formula, space group, system, observed, functional, remark, result
Cu3Zn2Ca, Cmmm, [100] axis strained uniaxially by -1.5%, -, SCAN, "doubtful: the k-mesh, or the interpolation on it, may be too coarse", density of states N(E) averaged over approximately E_F ± 0.2 eV 0.444 states/eV per atom
Pd4Se3S5, R3, "(10-10) biaxial strain, ε = +3%", -, r2SCAN, -, E_strained − E_unstrained 8.326 meV per atom; average of the two in-plane principal stresses (tension taken as positive) 2.699 GPa
VMoC, P3m1, -, -, optB88-vdW, doubtful: it includes the strain energy of another functional's geometry, ΔH_f -0.36 eV/atom
anatase TiO2, -, "(001) biaxial strain, ε = +1%", "unstrained TiO2 (anatase, I41/amd): band gap = 3.23 eV", GW (G0W0 from PBE), -, calculated electronic band gap 3.45 eV
PbGe2SnTe5, P3m1, at a pressure of 2 GPa, -, rev-vdW-DF2, -, unit-cell parameter a 4.208 Å; lattice constant c 16.85 Å; density ρ 7.127 g/cc; mean nearest-neighbour (NN) spacing 2.934 Å; smallest first-neighbour distance of tellurium 2.861 Å; first-shell Te bond distance (max.) 3.111 Å
ilmenite-type TiMgO3, -, -, "formation enthalpy = -1573 kJ/mol (geikielite, rhombohedral, 298 K)", r2SCAN, doubtful: it includes the strain energy of another functional's geometry, ΔH_f -3.27 eV/atom
AlScLa2O6, I4/m, -, -, r2SCAN, -, average volume per atom 12.0 Å³/atom
HfW2MoN4, P3m1, -, -, PET-MAD-S 1.6 (machine-learned potential), -, bulk modulus 314 GPa
Hf2SrBaO6, P4/mmm, -, -, r2SCAN, -, calculated E_g^dir 4.522 eV
wurtzite InAs, P63mc, +1% biaxial strain in the (0001) plane, "InAs (wurtzite, P63mc): band gap = 0.44 eV (nanostructure, 300 K, polarized photocurrent spectroscopy)", HSE06, -, calculated E_g^dir 0.197 eV
Li6NBr3, C2/m, -, -, PBE, -, density ρ 2.585 g/cc; mean nearest-neighbour (NN) spacing 2.119 Å; unit-cell parameter a 8.357 Å; lattice parameter b 8.058 Å; lattice constant c 6.786 Å; lattice angle β of the conventional cell 123.9 deg
AlGa2InSb4, Pm, -, -, PBE+D3, -, average volume per atom 30.7 Å³/atom
Zn3SSeTe, P3m1, -, -, PBEsol, -, unit-cell parameter a 4.022 Å; lattice constant c 19.75 Å; density ρ 5.220 g/cc; mean nearest-neighbour (NN) spacing 2.427 Å
GaInSe2, R3m, -, -, SevenNet-0+D3(BJ) (machine-learned potential), without LO-TO splitting, top zone-centre optical mode 254 cm-1
WC-type MoN, P-6m2, -, MoN (P63mc): volume = 10.01 Å³/atom (diffraction), r²SCAN+D3(BJ), -, average volume per atom 10.0 Å³/atom
Si, -, -, "smallest direct gap = 3.29 eV (at 300 K, by electroreflectance, on a single crystal)", LDA, -, calculated E_g^dir 2.536 eV
gamma-GaSe, R3m, -, "highest zone-centre phonon = 307.4 cm⁻¹ (γ, single crystal, 298 K, A1 mode, Raman scattering)", PBE+D3(BJ), without LO-TO splitting, top zone-centre optical mode 303 cm-1
Ge2As2Te5, P-3m1, -, -, rev-vdW-DF2, -, average volume per atom 27.6 Å³/atom
Sn3HfS8, R-3m, -, -, MACE-MPA-0 (machine-learned potential), -, average volume per atom 24.0 Å³/atom
VAsCl, P3m1, +2% biaxial strain in the (0001) plane, -, PBE+D3(BJ), -, out-of-plane strain normal to (0001) -1.285 %
TaLi2SbO6, R3, at a pressure of 9 GPa, -, PBE, without LO-TO splitting, top zone-centre optical mode 860 cm-1
GaVGe2, P63mc, -, -, LDA, -, calculated electronic band gap 0.00 eV
Bi2P2SeTe2S3, -, two-dimensional (2D) nanosheet, -, PBE, doubtful, electron affinity (EA) 4.50 eV
AuRbC2N2, R-3, in the KAuC2N2 lattice, -, PBE0@PBE, -, calculated E_g^dir 4.585 eV
Al10W3MoTi2, P4mm, -, -, LDA, -, average volume per atom 14.8 Å³/atom
SrMg2As2, P-3m1, on the lattice of CaMg2As2, -, PBE, -, ε(0) 13.9
Co2MoB4, Immm, "(010) biaxial strain, ε = +3%", -, AM05, -, density of states N(E) averaged over approximately E_F ± 0.2 eV 0.277 states/eV per atom; E_strained − E_unstrained 27.17 meV per atom; average of the two in-plane principal stresses (tension taken as positive) 17.48 GPa
Bi4MnRuBa2, I-4m2, "(001) biaxial strain, ε = +0.5%", -, PBE, doubtful, out-of-plane strain normal to (001) -0.577 %
InLiS2, R3m, -, "InLiS2 (Pna21): band gap = 3.56 eV (295 K, optical transmittance)", PBE, -, calculated electronic band gap 0.68 eV
Sn8AuPd, C222, [010] axis strained uniaxially by -3%, -, LDA, -, unit-cell parameter a 6.491 Å; lattice parameter b 11.10 Å; lattice constant c 6.479 Å; density ρ 8.916 g/cc; mean nearest-neighbour (NN) spacing 2.770 Å; smallest first-neighbour distance of palladium 2.753 Å
W4S5Se3, Pm, ordered Pm structure with 46% unlike-atom pairs, -, PBE+D3(BJ), -, average volume per atom 18.3 Å³/atom
Al3In3As2Sb4, Cm, -, -, SevenNet-0 (machine-learned potential), -, average volume per atom 30.6 Å³/atom